First-principles data

Q: What does GGA-PBEsol give for Hg6SeSTe4 (C2, #5)?
A: The calculated Eg (direct) is 0.453 eV.

Q: What does r²SCAN give for CaAg2In (Fm-3m)?
A: The cell length a is 7.010 angstrom, the crystal density is 7.146 g cm⁻³ and the average nearest-neighbor distance ⟨dNN⟩ is 3.035 angstrom.

Q: What does r2SCAN+rVV10 give for the Y-Au compound YAu2 (I4/mmm, #139)?
A: The ΔHf is -0.94 eV per atom.
Measurements on it find a formation enthalpy of -253.8 kJ/mol, or -0.8768 eV/atom (high-temperature direct synthesis calorimetry).

Task: estimate the HSE result for the Nb-Al compound Nb5Al (Cmmm, #65) (remark: doubtful: it includes the strain energy of another functional's geometry).
Answer: ΔHf -0.15 eV per atom

Q: What does GGA-PBEsol give for the cesium beryllium bromide CsBeBr3 (C2/m, #12)?
A: The conduction-band effective mass is 0.33 m_e.

Task: estimate the GGA-PBEsol result for Ge4Si (C2/m, #12).
Answer: volume 22.2 Å³/atom

Q: What does GGA-PBEsol give for Ba2SeTe (P4/mmm, #123)?
A: The E − E(R-3m) is 24.44 meV per atom.

Q: What does rev-vdW-DF2 give for the La-Ag-Al compound LaAg2Al2 (I4/mmm, #139)?
A: The lowest q = 0 optical phonon frequency ν_opt (minus sign if imaginary) is 64.97 cm⁻¹.

Q: What does r2SCAN+rVV10 give for SrIrGe3 (I4mm)?
A: The DOS near EF (about ±0.2 eV) is 0.327 states/eV per atom.

Task: estimate the GGA-PBEsol result for lanthanum niobate (P2/c, #13).
Answer: elastic-constant Debye temperature TD 436.1 K

Task: estimate the HSE result for NbRu3B (Pm-3m).
Answer: volume 13.0 Å³/atom

Q: What does r²SCAN give for the Sr-Pt-Zn compound SrPt2Zn3 (P6/mmm, #191) (+1.12% shear strain between [11-20] and [1-100])?
A: The average nearest-neighbor distance ⟨dNN⟩ is 2.700 angstrom, the minimum distance from Zn to its nearest neighbors is 2.598 angstrom and the longest Zn–neighbour distance in the first coordination sphere is 2.800 angstrom.

Task: estimate the GGA-PBEsol result for Ca3SbBr3 (Pm-3m, #221) (remark: doubtful: two programs disagree under PBEsol).
Answer: mean κ_lat (T = 300 K) 2.080 W/m-K and directionally averaged lattice thermal conductivity at 300 K without isotope scattering 2.105 W/m-K

Task: estimate the GGA-PBEsol result for the calcium cadmium oxide Ca3CdO4 (Pmmm, #47) (-0.5% biaxial strain in the (001) plane).
Answer: calculated energy gap 2.25 eV

Task: estimate the r²SCAN result for strontium molybdate (R-3m, #166).
Answer: lowest q = 0 optical phonon frequency ν_opt (minus sign if imaginary) -314.8 cm⁻¹, mean high-frequency relative permittivity 9.495 and n∞ (orientational average) 3.081
Measurements on SrMoO4 (scheelite, I41/a) find a refractive index of 1.94 (single crystal).

Task: estimate the GAM result for B3N2P (I-4m2, #119) (+1.5% biaxial strain in the (110) plane).
Answer: volume 7.9 Å³/atom

Task: estimate the GGA-PBEsol result for Ca2HfOS3 (Immm, #71).
Answer: volume 20.5 Å³/atom

Task: estimate the r²SCAN result for the barium platinum germanide BaPtGe3 (I4mm, #107).
Answer: ΔHf -0.68 eV per atom

Q: What does r²SCAN give for the thallium calcium fluoride Tl2CaF4 (I4/mmm, #139)?
A: The ΔHf is -2.83 eV per atom.

Q: What does PET-OMat-S (machine-learned potential) give for Y4ZnGe3 (P4/mmm)?
A: The VRH shear modulus G is 13.60 GPa, the VRH Young's modulus is 38.17 GPa, the elastic tensor component C11 is 83.62 GPa, the elastic tensor component C12 is 46.69 GPa, the elastic tensor component C13 is 61.79 GPa and the elastic tensor component C33 is 89.20 GPa.

Task: estimate the optB88-vdW result for Zr2Pd2Ag2InAl (P-4m2, #115) (remark: doubtful: it includes the strain energy of another functional's geometry).
Answer: ΔHf -0.49 eV per atom

Task: estimate the HSE result for Ti3MoRu2 (Cmmm).
Answer: volume 14.6 Å³/atom

Q: What does GGA-PBEsol give for the magnesium copper phosphide MgCuP (F-43m, #216) (remark: doubtful)?
A: The mean high-frequency relative permittivity is 12.63 and the n∞ (orientational average) is 3.554.

Task: estimate the HSE result for the gallium aluminum bismuth arsenide Ga3AlBi3As (Pm, #6).
Answer: volume 29.6 Å³/atom

Q: What does PET-OMat-S (machine-learned potential) give for NiMoO3 (R-3) (+1% biaxial strain in the (0001) plane) (remark: doubtful: it relaxed to a cell whose proportions differ from the given one's by over 8%)?
A: The elastic strain energy is 1.804 meV per atom and the average in-plane stress (tensile positive) is 2.570 GPa.

Q: What does HLE16 give for the cesium barium phosphide CsBaP (P4/nmm, #129)?
A: The calculated energy gap is 2.02 eV.

Task: estimate the SG4 result for the Y-Zn-Al-Ga compound Y6Zn3Al2Ga (Immm, #71).
Answer: volume 22.3 Å³/atom

Q: What does r²SCAN give for Mg3Zn3S2Te3Se (Cm, #8) (+2% uniaxial strain along [010])?
A: The static dielectric constant κ is 8.8.

Q: What does r²SCAN give for MgZnSe2 (I-42d)?
A: The conduction-band effective mass is 0.18 m_e.

Q: What does HSE give for the scandium ruthenium phosphide ScRu2P2 (I4/mmm, #139)?
A: The ΔHf is -1.18 eV per atom.

Task: estimate the PBEsol on HSE06 bands + spin-orbit coupling result for greenockite (cadmium sulfide).
Answer: isotropically averaged electron mobility μe at 300 K 384.3 cm²/(V s), basal-plane electron mobility at 300 K 386.9 cm²/(V s), 300 K electron mobility along the crystallographic c-axis 379.1 cm²/(V s), hole mobility μh at 300 K (averaged over directions) 23.76 cm²/(V s), in-plane (ab) hole mobility at 300 K 25.83 cm²/(V s) and hole mobility parallel to c at T = 300 K 19.62 cm²/(V s)
In experiments on it, the electron mobility is 350 cm²/(V s) (hexagonal, 300 K), the electron mobility is 265 cm²/(V s) (in the basal plane, 295 K, drift mobility, time of flight), the electron mobility is 300 cm²/(V s) (1.4e+17 carriers per cm³, 300 K, Hall mobility, d.c. Hall effect), the hole mobility is 48 cm²/(V s) (wurtzite), the hole mobility is 15 cm²/(V s) (in the basal plane, 295 K, drift mobility, time of flight) and the hole mobility is 50 cm²/(V s) (wurtzite, 300 K).

Task: estimate the vdW-DF-cx result for Au2Al2STeSe2 (C2, #5) (remark: doubtful: it includes the strain energy of another functional's geometry).
Answer: ΔHf -0.43 eV per atom